Computed values

According to MACE-MPA-0 (machine-learned potential), BaAl2SnO6 (P4/mmm) has a V/N of 11.3 Å³/atom.
At the DFT-PBEsol level, Na (Im3̄m) shows a V/N of 36.3 Å³/atom. As measured, Na (Im-3m) has a volume of 37.98 Å³/atom (78 K, diffraction).